DFT results

Q: What does revPBE give for cubic perovskite PbVO3?
A: The density of states within about 0.2 eV of the Fermi level is 0.369 states/eV per atom and the spin polarisation near the Fermi level is 39.47 %.

Q: What does DFT-PBEsol give for N2 V1 Zr1 (P4/mmm)?
A: The density of states within about 0.2 eV of the Fermi level is 0.749 states/eV per atom and the mean Fermi velocity is 4.199 10⁵ m/s.

Task: estimate the DFT-PBEsol result for B2 C2 In1 Mg1 (Pmm2).
Answer: density of states within about 0.2 eV of the Fermi level 0.178 states/eV per atom

Task: estimate the DFT-PBE result for Co1 Cu1 Ni2 (R3m) (uniaxial strain ε = -2.4% along [11-20]).
Answer: density of states within about 0.2 eV of the Fermi level 1.083 states/eV per atom, mean Fermi velocity 2.854 10⁵ m/s, spin polarisation near the Fermi level -66.11 %, largest spin moment on one atom 1.662 μB, energy relative to the unstrained cell 5.425 meV/atom and uniaxial stress, positive in tension -6.698 GPa

Task: estimate the WC result for WTiGe2 (Pmm2) (-1.5% uniaxial strain along [001]).
Answer: density of states within about 0.2 eV of the Fermi level 0.427 states/eV per atom and mean Fermi velocity 5.730 10⁵ m/s

Task: estimate the SCAN result for zinc-blende SnSb.
Answer: density of states within about 0.2 eV of the Fermi level 1.010 states/eV per atom and mean Fermi velocity 4.780 10⁵ m/s

Q: What does DFT-PBEsol give for Zn3SSe2 (Immm)?
A: The density of states within about 0.2 eV of the Fermi level is 0.275 states/eV per atom.

Q: What does PBE+D3 give for Cu1 In1 Te2 (P4/mmm)?
A: The density of states within about 0.2 eV of the Fermi level is 0.489 states/eV per atom, the mean Fermi velocity is 7.391 10⁵ m/s and the energy relative to the I-42d structure is 204.6 meV/atom.

Task: estimate the DFT-PBEsol result for a sheet of Hf2TiSe6 (+2% uniaxial strain along a shortest lattice vector).
Answer: density of states within about 0.2 eV of the Fermi level 0.193 states/eV per atom, energy relative to the unstrained cell 2.512 meV/atom and uniaxial stress, positive in tension 1.190 N/m

Q: What does rSCAN give for La2 O6 Sc1 Ti1 (Fm-3m)?
A: The density of states within about 0.2 eV of the Fermi level is 0.446 states/eV per atom.

Task: estimate the DFT-PBEsol result for RbLaTiNbO6 (F-43m) (on the lattice of KLaTiNbO6).
Answer: density of states within about 0.2 eV of the Fermi level 0.209 states/eV per atom

Q: What does MS2 give for Pt2Mo-type VNi2 (-1.5% equibiaxial strain in (100)) (remark: doubtful: the average over energy may be far from the value at the Fermi level itself, and can even change the other way)?
A: The density of states within about 0.2 eV of the Fermi level is 0.870 states/eV per atom.

Task: estimate the DFT-PBE result for Mo1 N3 Ti2 (I4/mmm).
Answer: density of states within about 0.2 eV of the Fermi level 0.557 states/eV per atom

Q: What does DFT-r2SCAN give for ordered W0.5Mo0.5N (P-3m1) (+2% equibiaxial strain in (0001))?
A: The density of states within about 0.2 eV of the Fermi level is 0.437 states/eV per atom and the mean Fermi velocity is 7.221 10⁵ m/s.

Q: What does DFT-PBE give for Mo2 W1 (Fmmm) (uniaxially strained by +2% along [010], zero transverse strain)?
A: The density of states within about 0.2 eV of the Fermi level is 0.587 states/eV per atom, the energy relative to the unstrained cell is 7.783 meV/atom and the uniaxial stress, positive in tension is 8.070 GPa.

In the lab, PdAl (Pm-3m) at ambient pressure shows a melting point of 1918 K.
Q: What does DFT-r2SCAN give for B2 PdAl (pressure: 5 GPa)?
A: The density of states within about 0.2 eV of the Fermi level is 0.294 states/eV per atom, the mean Fermi velocity is 10.49 10⁵ m/s and the melting point is 2049 K.

Task: estimate the DFT-PBEsol result for Ga2 Hf1 Pt2 Sr1 (Imm2) (pressure: 0.5 GPa).
Answer: density of states within about 0.2 eV of the Fermi level 0.587 states/eV per atom

Q: What does DFT-r2SCAN give for rock-salt TiN (Fm-3m) (+0.8% uniaxial strain along [001])?
A: The density of states within about 0.2 eV of the Fermi level is 0.400 states/eV per atom and the mean Fermi velocity is 7.393 10⁵ m/s.

Q: What does PW91 give for Fe3 Mn1 (P4/mmm)?
A: The density of states within about 0.2 eV of the Fermi level is 0.996 states/eV per atom, the mean Fermi velocity is 2.422 10⁵ m/s, the spin polarisation near the Fermi level is 42.55 % and the largest spin moment on one atom is 2.286 μB.

Task: estimate the DFT-PBE result for rutile TaO2 (P42/mnm).
Answer: density of states within about 0.2 eV of the Fermi level 0.425 states/eV per atom

Task: estimate the DFT-PBEsol result for tetragonal rutile VO2.
Answer: density of states within about 0.2 eV of the Fermi level 0.503 states/eV per atom and spin polarisation near the Fermi level 82.97 %

Task: estimate the DFT-PBE result for ordered Cd0.5Zn0.5O (R-3m) (remark: doubtful).
Answer: density of states within about 0.2 eV of the Fermi level 0.018 states/eV per atom

Task: estimate the DFT-PBE result for AuAg3 (Cmmm).
Answer: density of states within about 0.2 eV of the Fermi level 0.274 states/eV per atom and mean Fermi velocity 12.13 10⁵ m/s

Task: estimate the PBE+D3(BJ) result for rock-salt InAs.
Answer: density of states within about 0.2 eV of the Fermi level 0.572 states/eV per atom and mean Fermi velocity 8.267 10⁵ m/s